Computed values

| crystal | space group | system | theory | net magnetization [μB per atom] | observed |
|---|---|---|---|---|---|
| rhombohedral AgCrS2 | R3m | ε_[0001] = +2%, uniaxial | DFT-PBE | 0.75 | - |
| tetragonal CeCoSi | P4/nmm | - | DFT-PBEsol | 0.40 | - |
| cubic YHfFe4 | F-43m | - | DFT-PBEsol | 1.01 | - |
| orthorhombic CoPd2Ni | Pmm2 | - | DFT-PBE | 0.80 | - |
| trigonal FeCoNi | P3m1 | ε_[0001] = -1.5%, uniaxial | DFT-PBEsol | 1.54 | unstrained Fe0.3333Co0.3333Ni0.3333 (alloy, Fm-3m): saturation moment per atom 1.7 μB (5 K, SQUID magnetometry) |
| trigonal YGdO3 | P3m1 | - | LDA (VWN) | 1.40 | - |
| rhombohedral Mg2GeCoO4 | R3m | - | DFT-PBE | 0.38 | - |
| tetragonal MnFePd6 | P4/mmm | - | WC | 1.08 | - |